DFT results

1. MgCu2InGaS5 [Cm]: HSE06 calculated electronic band gap 1.49 eV
2. SbTaO4 [Cmc21]: MVS calculated electronic band gap 3.24 eV; vs lab value: SbTaO4 (phase not stated): band gap = 3.7 eV (powder)
3. Rb2SrSnTe4 [I-42m, tetragonal]: r²SCAN calculated electronic band gap 1.48 eV
4. Sc2Te3 [C2/c]: r²SCAN calculated electronic band gap 0.28 eV
5. Ge3N2O3 [Cmcm, orthorhombic]: PBEsol+U (remark: doubtful: the pseudopotential, basis or grid may have caused an error) calculated electronic band gap 1.66 eV
6. Sc2Se3 [Immm, orthorhombic]: LDA calculated electronic band gap 0.28 eV; vs lab value: Sc2Se3 (Fddd): band gap = 2.13 eV
7. TaTe4 [P4/mcc, tetragonal], +0.8% [001] uniaxial strain: optB88-vdW calculated electronic band gap 0.00 eV; vs lab value: unstrained TaTe4 (P4/mcc): band gap = 0 eV (metallic, no gap)
8. RuGe2 [Pnnm, orthorhombic], in the PtGe2 lattice: HSE06 calculated electronic band gap 0.16 eV